According to DFT-HSE06, PtAu3 [C2/m] (+2.4% biaxial strain in the (001) plane) has a cell volume per atom of 17.1 Å3/atom. According to SevenNet-0 (machine-learned potential), rhombohedral Li2NbSbO6 [R-3, rhombohedral] has a cell volume per atom of 11.0 Å3/atom. According to BEEF-vdW, CrB-type CaSi [Cmcm, orthorhombic] has a cell volume per atom of 23.8 Å3/atom. In experiments on CaSi (Cmcm), the volume is 24.22 Å³/atom (diffraction). At the rVV10 level, Hf2ZrSSe5 [Cm] (-2% biaxial strain in the (001) plane) shows a cell volume per atom of 24.7 Å3/atom. According to DFT-PBEsol, monoclinic Fe2Ni [C2/m, monoclinic] has a cell volume per atom of 11.1 Å3/atom. According to DFT-HSE06, trigonal InLaPt2Al2 [P-3m1, trigonal] has a cell volume per atom of 20.2 Å3/atom. According to r2SCAN+D3(BJ), orthorhombic Y2ZrScP2 [Immm, orthorhombic] (+1.6% biaxial strain parallel to (001)) has a cell volume per atom of 20.9 Å3/atom. According to r2SCAN+D3(BJ)-ATM, rhombohedral CaBiO3 [R3, rhombohedral] (at 15 GPa) has a cell volume per atom of 12.9 Å3/atom. At the optPBE-vdW level, rhombohedral ordered Ga0.4Sc0.6N [R3m, rhombohedral] shows a cell volume per atom of 13.6 Å3/atom. According to DFT (LDA), orthorhombic CaSn2Te3 [Immm, orthorhombic] has a cell volume per atom of 30.8 Å3/atom. According to DFT-HSE06, cubic HfScZn2 [Fm-3m, cubic] has a cell volume per atom of 18.4 Å3/atom. According to SOGGA, monoclinic Zr2CrMn2Fe [C2/m, monoclinic] (remark: doubtful) has a cell volume per atom of 14.0 Å3/atom. At the optB88-vdW level, TaSe2 [R-3m] (+2% biaxial strain in the (0001) plane) shows a cell volume per atom of 23.9 Å3/atom. When unstrained TaSe2 (P63/mmc) is measured, the volume is 21.67 Å³/atom (diffraction). At the MACE-MPA-0 (machine-learned potential) level, Ga3AlPAs3 [R3m] shows a cell volume per atom of 22.9 Å3/atom. According to DFT-HSE06, KLiCu2Br4 [I222] (-1% uniaxial strain along [010]) has a cell volume per atom of 29.3 Å3/atom. At the DFT (LDA) level, hexagonal CaInAl [P-62m, hexagonal] shows a cell volume per atom of 23.3 Å3/atom.